compound; space group; system; observed; functional; remark; result
silicon(IV) sulfide (SiS2); -; slab cut parallel to the (110) plane, with a thickness of about 14 Å; -; GGA-PBE; -; "lattice constant a 7.991 Å; lattice constant b 8.715 Å; mean distance to the nearest neighbour 2.110 Å; height between the outermost atoms 13.83 Å"
Na6ZnSn2; C2/m; (010) surface, 8.1 Å film; -; GGA-PBEsol; -; work function 3.18 eV
W3Mo2; -; slab cut parallel to the (100) plane, slab thickness ca. 13 Å, Miller indices {211} in the underlying cubic lattice, Nb substitution at the outermost W positions; -; GGA-PBE; -; "mean distance to the nearest neighbour 2.699 Å; height between the outermost atoms 11.49 Å; distance from a replaced site to the nearest atom of the rest of the film 2.647 Å"
HfWN2; P-6m2; -; -; r²SCAN; doubtful: it includes the strain energy of another functional's geometry; energy of formation -1.00 eV/atom
hafnium(IV) telluride (HfTe2); No. 164; neutral tellurium interstitial, Hf-rich environment, 27 atoms per supercell; -; PBE+D3(BJ); -; defect formation energy 4.39 eV
AlCu; No. 166; (11-20) surface plane, film 5.5 angstroms in thickness; -; GGA-PBEsol; -; work function 4.08 eV
MoRu; No. 187; (11-20) surface plane, film 6.8 angstroms in thickness; -; optB88-vdW; -; work function 4.17 eV
NiAs-type scandium monotelluride; -; titanium replacing scandium, +1% biaxial strain in the (0001) plane, 1/18 doping; -; PET-OMat-S (machine-learned potential); -; substitution energy 1.22 eV
TiO2(B); C2/m; (001) surface, 12.5 Å film; TiO2 (P42/mnm): ionisation energy = 7.57 eV (single crystal, (001) face, UPS work function plus XPS valence-band edge); GGA-PBEsol; -; ionization energy 6.95 eV
HfTiSi2; No. 31; (010) surface plane, film 19.9 angstroms in thickness; -; PET-OMAD-S (machine-learned potential); -; surface energy 2.55 J/m2
GaAlSbBi; -; slab cut parallel to the (11-20) plane, slab thickness of about 9 Å, indexed in the ordered cell, Bi atoms nearest the surface replaced with As; -; HSE06@PBE; -; calculated smallest direct gap 1.145 eV
SrNiO2; Cmcm; (001) surface, 7.4 Å film; -; rigid-ion Morse (force field); -; surface energy 1.04 J/m2
CdI2-type magnesium diiodide; -; -; -; HSE06@PBE; -; calculated band gap 4.47 eV
CaMn2Ge2; I4/mmm; (100) surface, 3.9 Å film; -; LDA; doubtful: it includes the strain energy of another functional's geometry; surface energy 1.71 J/m2
Hf4Zr2C3N3; No. 8; neutral nitrogen vacancy (site 3 of 3), simulation box of 24 atoms; -; GGA-PBE; -; density of states within about 0.4 eV of the Fermi level 0.242 states/eV per atom
palladium diarsenide (PdAs2); No. 139; 2D form, 2-layer; -; PBE+D3(BJ); doubtful; cleavage energy 1.09 J/m2
PtCoO2; No. 166; (11-20) surface plane, film 8.4 angstroms in thickness; bulk PtCoO2 (delafossite 3R, R-3m): band gap = 0 eV (metallic, no gap); r2SCAN+rVV10; -; calculated band gap 0.00 eV
Sn4TeSSe2; -; sheet; -; GGA-PBE; doubtful: it includes the strain energy of another functional's geometry; energy of mixing from Sn2SSe and Sn2TeSe as such sheets 17.70 meV/atom
HfZr3O8; P1; -; -; GGA-PBE; -; volume 11.9 Å³/atom
MgAg3; -; slab cut parallel to the (111) plane, ~7 Å thick, outermost Mg replaced by Pb; -; GGA-PBEsol; -; "mean distance to the nearest neighbour 2.868 Å; height between the outermost atoms 5.895 Å; distance from a replaced site to the nearest atom of the rest of the film 2.953 Å"
Ca3As2O8; No. 166; -; -; MACE-MPA-0+D3(BJ) (machine-learned potential); -; volume 12.8 Å³/atom
InAlGa2; No. 47; -; -; GGA-PBE; -; mean distance from Ga to its 11 nearest neighbours 3.024 Å
Li4Au2GaPb; No. 160; tin replacing lead, 1 of 4 replaced; -; r²SCAN; -; density of states within about 0.4 eV of the Fermi level 0.272 states/eV per atom
In2AlPAs2; No. 8; (010) surface plane, film 6.3 angstroms in thickness; -; LDA; -; electron affinity 4.78 eV